crystal; symmetry; case; functional; result; experimental value
silver aluminum telluride; P4̄m2; -; HSE; "lattice parameter a 4.314 angstrom; c 6.605 angstrom; crystal density 5.268 g cm⁻³; mean nearest-neighbor separation 2.684 angstrom; mean nearest-neighbour (NN) distance of tellurium for a coordination number of 4 2.718 angstrom"; -
Sr₃Ga₃Si₂SbO₁₄; P321; cadmium atom occupying a gallium lattice site, 11.1% Cd; HSE; "lattice parameter a 8.312 angstrom; c 5.130 angstrom; doped-site bond distance d_avg, averaged over the 4 nearest neighbours 2.111 angstrom; atomic volume change ΔΩ/Ω_0 1.281 %"; -
Nb2GaC MAX phase; P63/mmc; Au substituting for Nb, 6.25% Au; r²SCAN; "lattice parameter a 3.130 angstrom; c 13.73 angstrom; doped-site bond distance d_avg, averaged over the 3 nearest neighbours 2.526 angstrom; atomic volume change ΔΩ/Ω_0 0.758 %"; -
Sc₃GaAl₂N₆; Pm; -; r²SCAN; "lattice parameter a 5.287 angstrom; b-axis lattice constant 3.053 angstrom; c 7.485 angstrom"; -
B-tantalum pentoxide; C2/c; -; GGA-PBEsol; "lattice parameter a 12.82 angstrom; b-axis lattice constant 4.868 angstrom; c 5.525 angstrom"; a = 12.785, b = 4.854, c = 5.528 Å (X-ray powder diffraction, on the paper's own axes)
δ′-NbN; P63/mmc; -; r²SCAN; "lattice parameter a 2.970 angstrom; c 5.579 angstrom"; a = 2.968, c = 5.549 Å (δ', anti-NiAs type, 298 K)
InGa₂P₃; Pmn2₁; -; r²SCAN; "lattice parameter a 3.954 angstrom; b-axis lattice constant 11.94 angstrom; c 5.586 angstrom"; -
Hf4Zr3Ti; Pmn21; Sc substituting for Zr (site 1 of 2), 1 in 12; r²SCAN; "lattice parameter a 10.07 angstrom; b-axis lattice constant 6.373 angstrom; c 5.529 angstrom; doped-site bond distance d_avg, averaged over the 12 nearest neighbours 3.159 angstrom; atomic volume change ΔΩ/Ω_0 0.014 %"; -
beta-mercury sulfide; F4̄3m; cobalt atom occupying a mercury lattice site, 1 in 16; r²SCAN; "lattice parameter a 5.883 angstrom; doped-site bond distance d_avg, averaged over the 4 nearest neighbours 2.301 angstrom; atomic volume change ΔΩ/Ω_0 -2.309 %"; -
MgZrNi₂Bi₂; Fdd2; tantalum atom occupying a zirconium lattice site, 1 in 4; r²SCAN; "lattice parameter a 8.769 angstrom; b-axis lattice constant 8.765 angstrom; c 12.40 angstrom; doped-site bond distance d_avg, averaged over the 4 nearest neighbours 2.540 angstrom; atomic volume change ΔΩ/Ω_0 -0.842 %"; -
NbCoAl; I4mm; tungsten atom occupying a niobium lattice site, 1 in 9; r²SCAN; "lattice parameter a 2.891 angstrom; c 10.12 angstrom; doped-site bond distance d_avg, averaged over the 14 nearest neighbours 2.840 angstrom; atomic volume change ΔΩ/Ω_0 -0.808 %"; -
Ba₂GaSnAs; P2₁/m; -; r²SCAN; "lattice parameter a 7.995 angstrom; b-axis lattice constant 4.636 angstrom; c 10.22 angstrom; crystal density 4.944 g cm⁻³; mean nearest-neighbor separation 2.778 angstrom; lattice angle β of the conventional cell 107.5 degrees"; -
ordered Hf₀.₅Ti₀.₅VGe; Cmcm; -; r²SCAN; "lattice parameter a 5.164 angstrom; b-axis lattice constant 14.17 angstrom; c 5.165 angstrom; crystal density 8.321 g cm⁻³; mean nearest-neighbor separation 2.615 angstrom; mean nearest-neighbour (NN) distance of titanium for a coordination number of 5 2.669 angstrom"; -
Hf₂TiS₄Se₂; P3̄m1; chlorine atom occupying a sulfur lattice site (next to 3 Ti), 25% Cl; r²SCAN+D3(BJ); "lattice parameter a 3.626 angstrom; c 17.86 angstrom; doped-site bond distance d_avg, averaged over the 3 nearest neighbours 2.588 angstrom; atomic volume change ΔΩ/Ω_0 2.260 %"; -
AgCuZnSnTe₄; I4̄; gallium atom occupying a zinc lattice site, 1 in 5; r²SCAN; "lattice parameter a 6.265 angstrom; c 12.46 angstrom; doped-site bond distance d_avg, averaged over the 4 nearest neighbours 2.678 angstrom; atomic volume change ΔΩ/Ω_0 0.573 %"; -
Y₆Pt₁₃Ga₄; Im3̄m; silver atom occupying a platinum lattice site (6-fold site), 1 in 26; r²SCAN; "lattice parameter a 9.514 angstrom; doped-site bond distance d_avg, averaged over the 6 nearest neighbours 2.940 angstrom; atomic volume change ΔΩ/Ω_0 0.540 %"; -
ScNi₄Cd; F4̄3m; cobalt atom occupying a nickel lattice site, 1 in 16; r²SCAN; "lattice parameter a 6.831 angstrom; doped-site bond distance d_avg, averaged over the 6 nearest neighbours 2.398 angstrom; atomic volume change ΔΩ/Ω_0 0.569 %"; -
Ba₂Zn₇Al; P4̄m2; gold atom occupying a zinc lattice site (site 4 of 5), 14.3% Au; r²SCAN; "lattice parameter a 4.495 angstrom; c 10.99 angstrom; doped-site bond distance d_avg, averaged over the 5 nearest neighbours 2.688 angstrom; atomic volume change ΔΩ/Ω_0 0.467 %"; -
Sc₂IrCu; Fm3̄m; tungsten atom occupying a scandium lattice site, 1 in 16; r²SCAN; "lattice parameter a 6.433 angstrom; doped-site bond distance d_avg, averaged over the 8 nearest neighbours 2.655 angstrom; atomic volume change ΔΩ/Ω_0 -0.454 %"; -
ordered Ga₀.₈₇₅Al₀.₁₂₅As; Cmm2; germanium atom occupying an arsenic lattice site (site 1 of 4), 1 in 16; r²SCAN; "lattice parameter a 7.989 angstrom; b-axis lattice constant 16.05 angstrom; c 5.682 angstrom; doped-site bond distance d_avg, averaged over the 4 nearest neighbours 2.420 angstrom; atomic volume change ΔΩ/Ω_0 0.087 %"; -
Y3RhZn2; P4/mmm; Co substituting for Rh, 1 in 4; r²SCAN; "lattice parameter a 3.509 angstrom; c 10.58 angstrom; doped-site bond distance d_avg, averaged over the 8 nearest neighbours 2.984 angstrom; atomic volume change ΔΩ/Ω_0 -0.015 %"; -
Zr₄AuC₂As; P6̄m2; molybdenum atom occupying a zirconium lattice site (site 2 of 2), 1 in 16; r²SCAN; "lattice parameter a 3.405 angstrom; c 13.18 angstrom; doped-site bond distance d_avg, averaged over the 3 nearest neighbours 2.155 angstrom; atomic volume change ΔΩ/Ω_0 -1.260 %"; -
CuSO₃; C2/m; -; rVV10; "lattice parameter a 6.780 angstrom; b-axis lattice constant 6.970 angstrom; c 6.728 angstrom"; -
Mg₃Zr; P4/mmm; -; r²SCAN; "lattice parameter a 3.183 angstrom; c 8.769 angstrom"; -